DFT results

HfSiO4 [#4] | HSE06@PBE | calculated band gap 6.3 eV [measured: HfSiO4 (amorphous): band gap 6.0 eV]
NiSi2 [#225] | SevenNet-0 (machine-learned potential) | volume 13 Å³ per atom [measured: volume 13.17 Å³/atom (diffraction)]
Ga2Al2PAs3 [R3m] | LAK | calculated band gap 1.8 eV
Sr2N [#166], uniaxial strain ∥ [0001]: +0.5% | PBEsol | mean transverse strain -0.016 %
In7P5As2 [#160] | PET-OMAD-S (machine-learned potential) | volume 26 Å³ per atom
FeLiP2O7 [#4] | PBEsol (remark: not the ground state) | net moment 0.5 μB per atom
SnPbSTe [#25], (001) in-plane biaxial strain of +1% | r2SCAN (remark: doubtful: the k-points may have missed a band edge, or a crossing of bands) | calculated band gap 0.3 eV
SnSi6C7 [#160], uniaxial strain ∥ [11-20]: +3% | PBE | mean electron mass 0.39 electron masses